Simulation summary

Q: What does WC give for NbW (space group Pm-3m)?
A: The E$_{form}$ is -0.05 eV atom⁻¹.

Q: What does LDA give for Cs4BiSbCl12 (space group P-3m1)?
A: The calculated minimum direct energy gap is 0.550 eV.

Q: What does r2SCAN give for ZrMoCN (space group P3m1, trigonal) (ε_[0001] = +3%, uniaxial)?
A: The electronic density of states near the Fermi level (within about 0.2 eV) is 0.724 states/eV per atom, the mean magnitude of the group velocity on the Fermi surface is 3.101 10⁵ m/s, the energy relative to the unstrained structure is 7.684 meV per atom and the axial stress under uniaxial loading (tensile positive) is 7.438 GPa.

Q: What does HSE06@PBE give for CsRbFCl (space group P4mm, tetragonal)?
A: The calculated VBM–CBM gap is 6.21 eV.

Q: What does LDA give for Fe$_4$Ni (space group Fmmm, orthorhombic) (-1% (001) biaxial strain)?
A: The maximum distance from Ni to its first-shell neighbors is 2.379 Å and the strain perpendicular to the (001) plane is 0.815 %.

Task: estimate the GFN1-xTB (tight binding) result for In4AsN3 (space group P-43m) (+0.75% uniaxial strain along [111]).
Answer: lowest optical-branch frequency at the BZ center (negative for an imaginary mode) 47.66 cm-1

Q: What does PET-OMat-S+D3(BJ) (machine-learned potential) give for ordered W$_{0.5}$Mo$_{0.5}$S$_2$ (space group P-6m2, hexagonal)?
A: The lowest optical-branch frequency at the BZ center (negative for an imaginary mode) is 25.58 cm-1.

Task: estimate the PBE result for La$_2$FeAlO$_6$ (space group P4/mmm, tetragonal) (at 1.5 gigapascals) (remark: doubtful).
Answer: magnetic moment 0.25 μB/atom

Task: estimate the PBEsol result for Hf$_2$ZrTiO$_8$ (space group P-42m, tetragonal) (+1.5% strain along the [100] axis, no transverse cell relaxation).
Answer: calculated VBM–CBM gap 3.34 eV

Q: What does LAK give for rock-salt AgBr (at 3 gigapascals)?
A: The mean atomic volume is 24.6 A^3/atom.
When AgBr (Fm-3m) at ambient pressure is measured, the volume is 24.04 Å³/atom (diffraction).

Task: estimate the MACE-MPA-0 (machine-learned potential) result for Ca3ZrSn2O9 (space group Cmmm).
Answer: mean atomic volume 13.8 A^3/atom

Q: What does WC give for Ga$_2$AlP$_3$ (space group P3m1, trigonal)?
A: The calculated VBM–CBM gap is 1.45 eV.

Q: What does PBE give for MgCd$_3$Zn$_3$O$_7$ (space group Cm, monoclinic) (ε_[001] = +1.6%, uniaxial)?
A: The mean atomic volume is 14.2 A^3/atom.

Q: What does LDA give for Y2CuO4 (space group I4/mmm) (at 6 GPa) (remark: doubtful)?
A: The electronic density of states near the Fermi level (within about 0.2 eV) is 0.097 states/eV per atom.

Task: estimate the PBEsol result for HfTi3O8 (space group Cm) (+1.2% shear strain between [001] and [010]) (remark: doubtful: the k-points may have missed a band edge, or a crossing of bands).
Answer: calculated minimum direct energy gap 3.029 eV

Task: estimate the PET-OMAD-S (machine-learned potential) result for HfZr$_2$TiO$_8$ (space group C222, orthorhombic).
Answer: mean atomic volume 13.4 A^3/atom